Simulation summary

monoclinic Al5Cu3Ag2 in Cm, No. 8, Pt_Ag (12-fold site), 25% Pt doping by r2SCAN -> lattice constant a 12.36 Å, lattice constant b 4.151 Å, lattice constant c 7.142 Å, mean distance from the doped site to its 12 nearest neighbours 2.733 Å, change in volume per atom -1.210 %
monoclinic Au3Pd8 in C2/m, No. 12, Li_Au (next to 12 Pd), site fraction 1/9 by r2SCAN -> lattice constant a 8.880 Å, lattice constant b 3.935 Å, lattice constant c 10.08 Å, mean distance from the doped site to its 12 nearest neighbours 2.750 Å, change in volume per atom -0.904 %
cubic La3MgO in Pm-3m, No. 221 by r2SCAN -> lattice constant a 5.124 Å
orthorhombic Pt3RhLa2Si4 in C222, No. 21 by PBEsol -> lattice constant a 5.932 Å, lattice constant b 5.989 Å, lattice constant c 9.938 Å
SrS2O6, two-dimensional crystal by HSE06 -> lattice constant a 5.984 Å, height between the outermost atoms 2.856 Å
orthorhombic Al7Ag5 in Cmmm, No. 65, Sn_Al (next to 7 Ag and 5 Al), 14.3% Sn doping by r2SCAN -> lattice constant a 5.817 Å, lattice constant b 17.91 Å, lattice constant c 3.966 Å, mean distance from the doped site to its 12 nearest neighbours 2.984 Å, change in volume per atom 5.121 %
orthorhombic BiRh4Sr2Sb3 in C222, No. 21 by r2SCAN -> lattice constant a 6.533 Å, lattice constant b 6.602 Å, lattice constant c 10.50 Å
HfZr2Se2Te4 in Cm by r²SCAN+D3(BJ) -> lattice constant a 20.32 Å, lattice constant b 3.915 Å, lattice constant c 6.617 Å, density 6.495 g/cm³, mean distance to the nearest neighbour 2.767 Å, β of the conventional cell 90.39 °
monoclinic FeSeS in P2_1/c, No. 14 by HSE06 -> lattice constant a 5.778 Å, lattice constant b 5.599 Å, lattice constant c 5.774 Å, density 6.151 g/cm³, mean distance to the nearest neighbour 2.271 Å, β of the conventional cell 105.3 °
tetragonal InTiSc2O in P4/mmm, No. 123, Sn_Ti, site fraction 1/6 by r2SCAN -> lattice constant a 4.401 Å, lattice constant c 4.461 Å, mean distance from the doped site to its 2 nearest neighbours 2.869 Å, change in volume per atom 3.345 %
Ni2CuAgSn2 in Amm2 by r2SCAN -> lattice constant a 4.213 Å, lattice constant b 5.556 Å, lattice constant c 8.872 Å, density 8.415 g/cm³, mean distance to the nearest neighbour 2.534 Å, mean distance from Sn to its 6 nearest neighbours 2.644 Å
ζ-Nb2O5 by r2SCAN -> lattice constant a 12.80 Å, lattice constant b 4.890 Å, lattice constant c 5.576 Å, density 5.226 g/cm³, mean distance to the nearest neighbour 1.859 Å, β of the conventional cell 104.6 °; vs expt.: a = 12.73 Å (crystal structure determination, on the paper's own axes), density 5.29 g/cm³ (B, X-ray)
tetragonal NiPt2Cr in P4/mmm, No. 123 by r2SCAN -> lattice constant a 3.847 Å, lattice constant c 3.693 Å
triclinic As2SSe2 in P-1, No. 2 by rVV10 -> lattice constant a 3.526 Å, lattice constant b 8.759 Å, lattice constant c 9.438 Å
monoclinic CdCu2GeSe2Te2 in C2, No. 5, Fe_Ge, site fraction 1/4 by r2SCAN -> lattice constant a 12.95 Å, lattice constant b 5.952 Å, lattice constant c 5.955 Å, mean distance from the doped site to its 4 nearest neighbours 2.486 Å, change in volume per atom -0.569 %
orthorhombic Ga3Pt4CaSr2 in C222, No. 21 by PBEsol -> lattice constant a 6.015 Å, lattice constant b 6.016 Å, lattice constant c 11.31 Å
BaCu2Se2 in Pnma by HSE06 -> lattice constant a 9.674 Å, lattice constant b 4.218 Å, lattice constant c 10.79 Å, density 6.371 g/cm³, mean distance to the nearest neighbour 2.628 Å, shortest distance between two atoms 2.467 Å; vs expt.: a = 9.595, b = 4.208, c = 10.773 Å (diffraction, on the paper's own axes)
orthorhombic AlTa3C in Cmcm, No. 63 by r2SCAN -> lattice constant a 3.180 Å, lattice constant b 10.95 Å, lattice constant c 8.494 Å
hexagonal InTi6Sb2 in P-62m, No. 189 by r2SCAN -> lattice constant a 7.272 Å, lattice constant c 3.736 Å, density 6.266 g/cm³, mean distance to the nearest neighbour 2.749 Å, shortest distance between two atoms 2.653 Å
monoclinic CoSc2Si2 in C2/m, No. 12, Bi_Si (next to 1 Co, 7 Sc and 1 Si), 8.33% Bi doping by r2SCAN -> lattice constant a 9.917 Å, lattice constant b 3.965 Å, lattice constant c 9.549 Å, mean distance from the doped site to its 9 nearest neighbours 2.879 Å, change in volume per atom 2.726 %
Zr2NbPt9 in P4/mmm, Zn substituting for Pt (site 2 of 4), 1 in 18 by r2SCAN -> lattice constant a 3.994 Å, lattice constant c 12.10 Å, mean distance from the doped site to its 12 nearest neighbours 2.844 Å, change in volume per atom 0.072 %
tetragonal In2Ni8P in P4/mmm, No. 123, Sb_P, site fraction 1/4 by r2SCAN -> lattice constant a 3.713 Å, lattice constant c 10.06 Å, mean distance from the doped site to its 8 nearest neighbours 2.433 Å, change in volume per atom 2.491 %
cubic Mg6Si2N in Fm-3m, No. 225, Sn_Mg, site fraction 1/48 by r2SCAN -> lattice constant a 8.468 Å, mean distance from the doped site to its nearest neighbour 2.239 Å, change in volume per atom 0.218 %
monoclinic Ni2La2O5 in C2/c, No. 15 by r2SCAN -> lattice constant a 7.826 Å, lattice constant b 7.758 Å, lattice constant c 7.489 Å